{"formula": "orthorhombic ScCdInO₄", "sg": "Imma, #74", "case": "+1.5% uniaxial deformation along [100]", "xc": "DFT-PBE", "cell volume per atom [Å³/atom]": 14.1}
{"formula": "tetragonal Hg₃Sn₂Se₂Te₃", "sg": "I4mm, #107", "case": "pressurized to 2 GPa", "xc": "DFT-r2SCAN", "cell volume per atom [Å³/atom]": 27.0}
{"formula": "orthorhombic Mn₃CuAu₂Sn₂", "sg": "Amm2, #38", "case": "+2% uniaxial deformation along [100]", "xc": "DFT-PBE", "cell volume per atom [Å³/atom]": 17.1}
{"formula": "hexagonal PdPtAu₂", "sg": "P-6m2, #187", "xc": "EAM (force field)", "cell volume per atom [Å³/atom]": 16.0}
{"formula": "rhombohedral MoRu", "sg": "R-3m, #166", "xc": "vdW-DF-cx", "cell volume per atom [Å³/atom]": 14.5}
{"formula": "orthorhombic HfWSe₅", "sg": "Pmn2₁, #31", "case": "pressurized to 2.5 GPa", "xc": "PET-OMat-S (machine-learned potential)", "cell volume per atom [Å³/atom]": 29.5}
{"formula": "L10 PtZn", "sg": "P4/mmm", "xc": "DFT-PBEsol", "cell volume per atom [Å³/atom]": 14.0, "experimental value": "volume 14.40 Å³/atom (diffraction)"}
{"formula": "MgCdSTe", "sg": "P3m1", "case": "+3% biaxial strain in the (0001) plane", "xc": "DFT-r2SCAN", "cell volume per atom [Å³/atom]": 30.1}
{"formula": "Mg2Pt2TlHgSi2", "sg": "P3m1", "xc": "SevenNet-l3i5 (machine-learned potential)", "cell volume per atom [Å³/atom]": 20.4}
{"formula": "2H-tungsten ditelluride", "xc": "vdW-DF-C09", "cell volume per atom [Å³/atom]": 25.1}
{"formula": "trigonal InAl₂Sb₃", "sg": "P3m1, #156", "xc": "MACE-MPA-0+D3(BJ) (machine-learned potential)", "cell volume per atom [Å³/atom]": 30.7}
{"formula": "rhombohedral CaZrPd₄Sb₂", "sg": "R-3m, #166", "case": "pressurized to 2 GPa", "xc": "SevenNet-l3i5 (machine-learned potential)", "cell volume per atom [Å³/atom]": 19.4}